DFT results

| Crystal | Symmetry | System | Method | Remark | Result | expt. |
|---|---|---|---|---|---|---|
| CuCo6Ti5 | Immm | under uniaxial strain of -3% in the [001] direction | r2SCAN | - | density of states N(E) averaged over approximately E_F ± 0.4 eV 0.755 states/eV per atom; E_strained − E_unstrained 4.675 meV per atom; tension-positive uniaxial stress -4.569 GPa | - |
| CI3F3Ge | C2/m | - | HSE06+D3(BJ) | - | theoretical E_g 2.6 eV | - |
| MgZn2HgSe4 | Ama2 | - | r2SCAN | - | volume 25 Å³ per atom | - |
| Ge2Te2Se | Cmc21 | - | PBEsol | - | density of states N(E) averaged over approximately E_F ± 0.2 eV 0.440 states/eV per atom | - |
| Nb2HfSi2C5 | R3m | -3% equibiaxial strain in (0001) | r2SCAN | - | lattice constant a 3.190 Å; lattice constant c 42.48 Å; crystal density 6.394 g/cm^3; nearest-neighbor distance averaged over all atoms 1.957 Å; shortest bond length from C to its first coordination sphere 1.852 Å; longest C–X distance (X = first-shell neighbor) 2.219 Å | - |
| AgRh8 | I4/mmm | - | HSE06 | doubtful: it includes the strain energy of another functional's geometry | E_form 0.2 eV per atom | - |
| C7H4BrNO | P21 | - | HSE06+D3 | - | lattice constant a 3.904 Å; b lattice parameter 9.560 Å; lattice constant c 9.107 Å; crystal density 1.959 g/cm^3; nearest-neighbor distance averaged over all atoms 1.231 Å; β (conventional cell) 98.98 ° | a = 3.826, b = 9.615, c = 8.996 Å (single crystal, 100 K, single-crystal diffraction, on the paper's own axes) |
| AlFeMn6O2 | Fm-3m | - | LDA+U | - | magnetization M 2.6 μB per atom | - |
| AgHS | Pmc21 | - | PBEsol | doubtful | average ε_∞ 6.789; long-wavelength index of refraction (isotropic average) 2.606 | - |
| rubidium germanium trichloride | R-3 | - | HSE06 | - | theoretical E_g 5.2 eV | RbGeCl3 (P21/m): optical gap 3.9 eV (powder, UV-visible absorption edge) |
| Ni3Fe7 | C2/m | under uniaxial strain of -1% in the [001] direction | PBEsol | - | volume 11 Å³ per atom | - |
| CrTiH5 | Immm | - | PBEsol | - | E_form 0.2 eV per atom | - |
| CuInO | Cmme | pressurized to 5 GPa | r2SCAN | - | density of states N(E) averaged over approximately E_F ± 0.2 eV 0.136 states/eV per atom | - |
| Ag7Al | Fm-3m | - | HISS | - | bulk modulus B_0 96 GPa | - |
| ordered Pd2Ge0.5Si0.5 | P4/mmm | - | PBEsol+DMFT | - | largest screened d-shell local moment in the paramagnetic phase 0.013 μB; instantaneous d-shell moment (maximum over sites) 0.757 μB; quasiparticle mass renormalization 1.022 | - |
| C5H4N2O3Te2 | P-1 | - | r2SCAN+D3(BJ)-ATM | - | volume 14 Å³ per atom | - |
| Ni3GeSe2 | P63/mmc | - | r2SCAN+D3(BJ) | - | crystal density 7.104 g/cm^3; nearest-neighbor distance averaged over all atoms 2.343 Å; lattice constant a 3.840 Å; lattice constant c 14.89 Å; average distance from the Se site to its 4 nearest neighbors 2.418 Å | - |
| NbPdSi | Pnma | -1.2% biaxial strain in the (010) plane | r2SCAN | - | volume 15 Å³ per atom | - |
| ordered Hf0.25Ti0.25Zr0.5TaGe | P4mm | under uniaxial strain of +1% in the [100] direction | r2SCAN | - | density of states N(E) averaged over approximately E_F ± 0.4 eV 0.489 states/eV per atom; E_strained − E_unstrained 0.304 meV per atom; tension-positive uniaxial stress 0.665 GPa | - |
| Bi2In8Ag | C2/m | -3.6% equibiaxial strain in (100) | PBEsol | - | volume 26 Å³ per atom | - |
| Pt2Co3Fe3 | Fmmm | -0.75% equibiaxial strain in (010) | EAM (force field) | - | E_strained − E_unstrained 0.380 meV per atom; direction-averaged in-plane stress σ_ip (positive for tension) -0.740 GPa | - |
| SnInMgSb | P4mm | [001] axis strained by +1.5%, remaining dimensions unchanged | LDA | doubtful | density of states N(E) averaged over approximately E_F ± 0.2 eV 0.421 states/eV per atom; average Fermi velocity 8.951 10⁵ m/s | - |
| SnPt2Ca5 | I4/mcm | - | SevenNet-l3i5 (machine-learned potential) | - | stiffness matrix element C44 20.17 GPa; isotropic Poisson ratio (VRH) 0.323; longitudinal sound speed in the polycrystalline material 3.421 km/s; transverse elastic wave velocity in the polycrystal 1.748 km/s; Debye temperature (elastic) 192.4 K | - |
| GaTi4C3 | P63/mmc | - | GFN1-xTB (tight binding) | - | volume 11 Å³ per atom | - |